Simulation summary

* zinc-blende indium monophosphide (F4̄3m): PET-MAD (a learned potential that was trained on r²SCAN), at its own relaxed structure and not DFT's volume 26 Å³/atom [experiment: volume 25.41 Å³/atom (diffraction)]
* InAlP2 (I-42d): r2SCAN volume 23 Å³/atom